r2SCAN run on monoclinic TaW3Mo2 (Cm) finished: unit-cell parameter a = 9.541 Å, unit-cell edge length b = 4.513 Å, cell length c = 5.507 Å, density = 15.83 g/cc, nearest-neighbor distance averaged over all atoms = 2.744 Å, interaxial angle β in the conventional cell = 125.1 °
LDA run on trigonal PbOsPAs (P3m1) finished: enthalpy of formation = 0.3 eV/atom
PBE run on trigonal Co2VSi6 (P-3m1) finished: density = 4.548 g/cc, nearest-neighbor distance averaged over all atoms = 2.318 Å, unit-cell parameter a = 3.651 Å, cell length c = 10.67 Å, average V-site bond length (8 nearest neighbors) = 2.593 Å
PBE run on Co2RuSi (Fm-3m) (remark: doubtful) finished: mean atomic volume = 12 Å3/atom
PBEsol run on orthorhombic Pb2SbVO6 (Amm2), in the Pb2SbNbO6 lattice finished: nearest-neighbor distance averaged over all atoms = 1.985 Å, average V-site bond length (4 nearest neighbors) = 1.759 Å
PBEsol run on tetragonal Ca2Pb3Sn3 (P-4m2), ε_biax = +1.5% in the (001) plane finished: energy relative to the unstrained structure = 1.997 meV atom⁻¹, mean in-plane stress σ∥ (positive = tensile) = 0.808 GPa
PET-MAD-S 1.6 (machine-learned potential) run on monoclinic ordered Ta0.2Nb0.8N (Cm) finished: bulk modulus = 267 GPa
r2SCAN run on CdCoV2O7 (Ima2) finished: max. atomic spin moment ms = 2.700 μ_B
WC run on trigonal YScAlN3 (P3m1), uniaxial ε_[1-100] = +1.6%, ε⊥ = 0 finished: computed energy band gap = 0.3 eV
MACE-MPA-0 (machine-learned potential) run on NiSi2 (Fm-3m), +2% biaxial strain in the (110) plane finished: mean atomic volume = 14 Å3/atom [experimental value: unstrained NiSi2 (Fm-3m): volume 13.17 Å³/atom (diffraction)]
r2SCAN run on rhombohedral Lu3AsSe3 (R3m) finished: computed energy band gap = 1.0 eV
SevenNet-0 (machine-learned potential) run on CsSb2Se6 (Fd-3m) (remark: without LO-TO splitting) finished: top zone-centre optical mode = 162 cm-1
rigid-ion Morse (force field) run on monoclinic ordered Mg0.75Zn0.25O (C2/m), +1.5% biaxial strain in (001), no Poisson relaxation finished: energy relative to the unstrained structure = 5.166 meV atom⁻¹, mean in-plane stress σ∥ (positive = tensile) = 5.638 GPa
PBEsol run on rhombohedral GaP (R-3m) (remark: doubtful) finished: static dielectric constant κ = 14 [experimental value: GaP (cubic, F-43m): static permittivity 11.1]
GFN1-xTB (tight binding) run on hcp Ir finished: frequency of the lowest Γ-point optical mode (negative values denote imaginary frequencies) = 67.06 cm-1
PBE run on rock-salt NbN finished: bulk modulus = 308 GPa [experimental value: bulk modulus 292 GPa (single crystal, from measured single-crystal elastic constants)]